Formula; Space group; Method; Remark; Result; measured
beta-Ti4Bi2O11; -; HSE; -; "computed direct band gap 4.02 eV; calculated density 6.33 g/cm^3; energy relative to competing phases 2 meV atom⁻¹"; Ti4Bi2O11 (C2/c): density 6.1 g/cm³ (single crystal, pycnometric)
SnAl4Sb2Te; I-42m, No. 121; HSE; -; "computed direct band gap 1.74 eV; computed band gap with SOC 1.43 eV"; -
GaInSeS; P-3m1, No. 164; r2SCAN+rVV10; -; computed direct band gap 1.27 eV; -
GaMg2SbO6; R3, No. 146; HSE; -; computed direct band gap 4.58 eV; -
Ga3Ca3N5; P-1, No. 2; HSE; -; "computed direct band gap 2.92 eV; computed band gap with SOC 2.92 eV"; -
Ba3GeO5; P4/ncc, No. 130; r²SCAN; -; computed direct band gap 3.78 eV; -
C; Fd-3m; HSE; -; computed direct band gap 6.99 eV; smallest direct gap 7.3 eV (diamond, Γ25'v to Γ15c)
Pb2K2Te3; C2/c, No. 15; HSE; -; "computed direct band gap 1.17 eV; computed band gap with SOC 0.64 eV"; -
MgBaO2; Cmcm, No. 63; HSE; -; "computed direct band gap 4.81 eV; computed band gap with SOC 4.68 eV"; -
Bi2TlCs3; Ibam, No. 72; r2SCAN+rVV10; -; computed direct band gap 0.41 eV; -
AlCd2AgO4; I-42m, No. 121; HSE; -; "computed direct band gap 1.78 eV; computed band gap with SOC 1.33 eV"; -
Lu2O2S; P-3m1, No. 164; HSE; -; computed direct band gap 4.29 eV; optical gap 4.48 eV (at an unstated temperature, by diffuse reflectance, on a powder)
MnNaAsO4; Pnma, No. 62; HSE; -; "computed direct band gap 3.72 eV; computed band gap with SOC 3.49 eV"; -
AlNaTe3; P2_1/c, No. 14; HSE; -; "computed direct band gap 1.53 eV; computed band gap with SOC 1.47 eV"; -
Ti2LuNaO6; Pmc2_1, No. 26; HSE; -; "computed direct band gap 4.60 eV; computed band gap with SOC 4.57 eV"; -
InScS3; I4_1/amd, No. 141; r2SCAN+rVV10; -; computed direct band gap 1.84 eV; -
2H-GaCuO2; P6_3/mmc, No. 194; HSE; -; computed direct band gap 3.83 eV; GaCuO2 (Pna21): band gap 1.47 eV (powder, diffuse reflectance absorption edge)
LaOS; Cmce, No. 64; HSE; -; "computed direct band gap 3.07 eV; computed band gap with SOC 2.49 eV; calculated density 5.33 g/cm^3; energy relative to competing phases 3 meV atom⁻¹"; optical gap 2.56 eV (the onset of absorption within the sulphur pairs, at an unstated temperature, by diffuse reflectance, on a powder)
Ti2Ho2O7 pyrochlore; -; HSE; 4f levels left out; computed direct band gap 4.49 eV; -
2H-SnS2; P-3m1, No. 164; HSE; -; computed direct band gap 2.61 eV; smallest direct gap 2.88 eV (CdI2 type, single crystal, forbidden direct transitions, optical absorption)
LaKO2; R-3m, No. 166; HSE; -; "computed direct band gap 5.23 eV; computed band gap with SOC 5.15 eV"; -
WTe7S8O32; P1, No. 1; HSE; -; computed direct band gap 2.95 eV; -
Hf3La4O12; R-3, No. 148; HSE; -; computed direct band gap 5.92 eV; -
Mg4Bi2O9; P-3c1, No. 165; HSE; -; "computed direct band gap 3.03 eV; computed band gap with SOC 3.05 eV; calculated density 6.40 g/cm^3; energy relative to competing phases 20 meV atom⁻¹"; -
In4Ba5Te4S7; Imm2, No. 44; HSE; -; "computed direct band gap 2.05 eV; computed band gap with SOC 1.97 eV"; band gap 2.13 eV (optical absorption edge)
CaLiP; Pnma, No. 62; HSE; -; computed direct band gap 2.00 eV; -
NbAcO4; I4_1/a, No. 88; HSE; -; "computed direct band gap 6.07 eV; computed band gap with SOC 6.01 eV"; -
ZnCN2; R-3m, No. 166; HSE; -; computed direct band gap 4.81 eV; -
Sn2La2O7; Fd-3m, No. 227; HSE; -; computed direct band gap 4.39 eV; band gap 4.3 eV (pyrochlore)
SnCaN2; Pna2_1, No. 33; HSE; -; "computed direct band gap 2.49 eV; computed band gap with SOC 2.49 eV"; SnCaN2 (R-3m): band gap 2.3 eV (UV-vis diffuse reflectance)
AgZn2GaO4; Pmn21; HSE; -; computed direct band gap 2.04 eV; -
CuCdAlS3; Cm; HSE; -; "computed direct band gap 1.97 eV; computed band gap with SOC 1.97 eV"; -